First-principles data

Formula	Space group	Functional	Volume [Å³ per atom]	experiment
c-Hf₃N₄	-	RPBE	11.2	volume 10.75 Å³/atom (diffraction)
double perovskite La₂MgTiO₆	-	rev-vdW-DF2	12.2	volume 12.10 Å³/atom (diffraction)
BaMnF4	Cmc21	B3LYP	16.6	volume 15.93 Å³/atom (255 K, diffraction)
Al	-	revPBE+D3	15.4	volume 16.41 Å³/atom (diffraction)
chalcopyrite ZnSnAs₂	I-42d, no. 122	BEEF-vdW	26.9	volume 25.04 Å³/atom (diffraction)
Ga1 Y1	Cmcm, no. 63	LAK	24.8	volume 23.79 Å³/atom (diffraction)
RhSi	P21/c	r2SCAN-L	13.5	volume 13.04 Å³/atom (diffraction)
orthorhombic PtSi	-	r2SCANh	14.9	volume 14.79 Å³/atom (diffraction)
KBO2	R-3c	MACE-MPA-0 (a learned potential that was trained on PBE), at its own relaxed structure and not DFT's	15.2	volume 14.37 Å³/atom (diffraction)
α-WB	I4₁/amd, no. 141	PBE0	10.3	volume 10.27 Å³/atom (diffraction)
H3 O6 Rb1 Se2	P2₁2₁2₁, no. 19	revPBE+D3	14.2	volume 13.84 Å³/atom (diffraction)
Heusler Pd₂HfAl	Fm-3m, no. 225	vdW-DF2	17.7	-